DFT results

SrRu<sub>2</sub>Se<sub>6</sub> (P-31m) was studied in LDA, where its electronic density of states near the Fermi level (within about 0.2 eV) equals 0.416 states/eV per atom.

YCu<sub>2</sub>Sn<sub>2</sub> (P4/nmm) (under biaxial strain of -2% in the (001) plane) was studied in LDA, where its electronic density of states near the Fermi level (within about 0.2 eV) equals 0.337 states/eV per atom.

cubic TiS<sub>2</sub> was studied in AM05, where its volume per atom equals 19 A^3/atom. Experiment gives TiS2 (C2/m) a volume of 39.12 Å³/atom (diffraction).

Within r²SCAN+rVV10, C<sub>6</sub>H<sub>12</sub>N<sub>2</sub>PdS<sub>4</sub> (P-1) (under biaxial strain of -3% in the (100) plane) is found to have a hole effective mass (harmonic mean over directions) of 2.488 m₀, an E<sub>strain</sub> of 1.317 meV/atom and an average in-plane stress (tensile positive) of -0.498 GPa.

Within PBEsol, Ir<sub>2</sub>Pd<sub>2</sub>CoNi<sub>3</sub>Si<sub>4</sub> (Fmm2) (Fmm2 site ordering) is found to have a volume per atom of 12 A^3/atom.

MgHF (P4/nmm) was studied in r2SCAN, where its ΔE<sub>f</sub> equals -1.9 eV per atom.

Within r²SCAN+rVV10, SiSb4Se7 (P-3m1) is found to have a volume per atom of 26 A^3/atom.

Within r2SCAN, Zr3PO (R3c) (R3 order with 100% unlike pairs) is found to have a volume per atom of 18 A^3/atom.

Within PBEsol, PdNi<sub>7</sub>Si<sub>8</sub> (Cm) (under biaxial strain of -1% in the (010) plane) is found to have a volume per atom of 12 A^3/atom.

Within GW (G₀W₀@PBE), Cd<sub>4</sub>SSe<sub>3</sub> (Pmm2) is found to have a theoretical direct band gap of 1.293 eV.

FeCdIn<sub>5</sub> (Ama2) was studied in r2SCAN, where its volume per atom equals 23 A^3/atom.

Within PBEsol, AlB2-type MoB<sub>2</sub> is found to have a bulk modulus B of 321 GPa. In experiments on it, the bulk modulus is 317 GPa (powder, synchrotron XRD in a diamond anvil cell to 32.1 GPa).

CaIn<sub>2</sub>SiO<sub>6</sub> (Cc) (-3.6% biaxial strain parallel to (001), zero out-of-plane strain) was studied in EV93, where its CBM effective mass equals 0.39 m₀.

Within r2SCAN, ZrSnSe2Te2 (P-3m1) (on the lattice of ZrPtSe2Te2) is found to have an electronic density of states near the Fermi level (within about 0.2 eV) of 0.256 states/eV per atom.

Ta<sub>2</sub>SnO<sub>6</sub> (C2/c) was studied in AM05, where its theoretical band gap equals 2.2 eV.

Hg<sub>2</sub>ZnSe<sub>3</sub> (P-3m1) was studied in rVV10, where its electronic density of states near the Fermi level (within about 0.2 eV) equals 0.478 states/eV per atom.

Mg<sub>7</sub>CuO<sub>8</sub> (R-3m) was studied in r2SCAN, where its lattice parameter a equals 2.970 Å, its unit-cell parameter c equals 58.14 Å, its density ρ equals 4.056 g/cc, its avg. NN distance r<sub>NN</sub> equals 2.095 Å, its min. O–1NN distance equals 2.077 Å and its distance from O to its farthest first-shell neighbor equals 2.124 Å.

Within PBEsol, Y<sub>2</sub>WMoGe<sub>2</sub>C (Cm) (+3% [001] uniaxial strain) is found to have an E<sub>strain</sub> of 6.771 meV/atom and a uniaxial stress (+ tensile, − compressive) of 4.298 GPa.

TaNi<sub>3</sub> (Pmmn) (-1% [100] uniaxial strain) was studied in PBEsol+DMFT, where its largest screened d-shell local moment in the paramagnetic phase equals 0.061 μB, its largest equal-time local magnetic moment of any d shell equals 1.035 μB and its quasiparticle mass enhancement equals 1.260.

TaIrCo4 (F-43m) was studied in optB88-vdW, where its magnetization M equals 0.9 μ_B/atom.

Within r2SCAN, LiTePSe (R3m) (remark: doubtful: the gap is so narrow that the bands may be inverted) is found to have a hole effective mass (harmonic mean over directions) of 0.062 m₀.

MgAu<sub>5</sub>Ag<sub>2</sub> (I4/mmm) (+1.5% biaxial strain parallel to (100), zero out-of-plane strain) was studied in r2SCAN, where its avg. NN distance r<sub>NN</sub> equals 2.903 Å, its min. Ag–1NN distance equals 2.903 Å and its distance from Ag to its farthest first-shell neighbor equals 3.008 Å.

Within SCAN, SiGe<sub>3</sub> (P3m1) (under biaxial strain of -1.5% in the (0001) plane) is found to have a theoretical band gap of 0.2 eV.

Within mBEEF, ZrTiN2 (C2/m) is found to have an electronic density of states near the Fermi level (within about 0.4 eV) of 0.392 states/eV per atom.

LaMnTiGe2 (I-4m2) was studied in PBEsol+DMFT, where its largest screened d-shell local moment in the paramagnetic phase equals 2.243 μB and its largest equal-time local magnetic moment of any d shell equals 2.861 μB.

NaAcFeH<sub>6</sub> (P3m1) was studied in r2SCAN, where its CBM effective mass equals 0.99 m₀.

Within r2SCAN, MoZn (I4/mmm) (under biaxial strain of -1% in the (100) plane) is found to have a volume per atom of 15 A^3/atom.

Within LDA, LaZn<sub>3</sub>Al (I4mm) (+1.6% [110] uniaxial strain) is found to have an electronic density of states near the Fermi level (within about 0.2 eV) of 0.445 states/eV per atom, an E<sub>strain</sub> of 1.397 meV/atom and a uniaxial stress (+ tensile, − compressive) of 1.487 GPa.

Within r²SCAN+rVV10, SnAt<sub>2</sub> (P6<sub>3</sub>mc) is found to have a lattice parameter a of 4.537 Å, a unit-cell parameter c of 14.48 Å, a density ρ of 6.930 g/cc and an avg. NN distance r<sub>NN</sub> of 3.266 Å.

wolframite InTaO<sub>4</sub> (+2% biaxial strain parallel to (010), zero out-of-plane strain) was studied in r2SCAN, where its CBM effective mass equals 1.04 m₀.

Within rVV10, C<sub>4</sub>H<sub>6</sub>Te<sub>4</sub> (P2<sub>1</sub>/c) (remark: doubtful: the cells may differ in a second way, such as a distortion that only some of them made, so their differences needn't come from the stated change) is found to have a polycrystalline shear modulus in the Voigt-Reuss-Hill approximation of 8.15 GPa and an isotropic Young's modulus in the Voigt–Reuss–Hill (VRH) scheme of 21.56 GPa.

Ti<sub>2</sub>SnPtS<sub>8</sub> (P3m1) was studied in HSE06 (remark: doubtful: it includes the strain energy of another functional's geometry), where its ΔE<sub>f</sub> equals -0.9 eV per atom.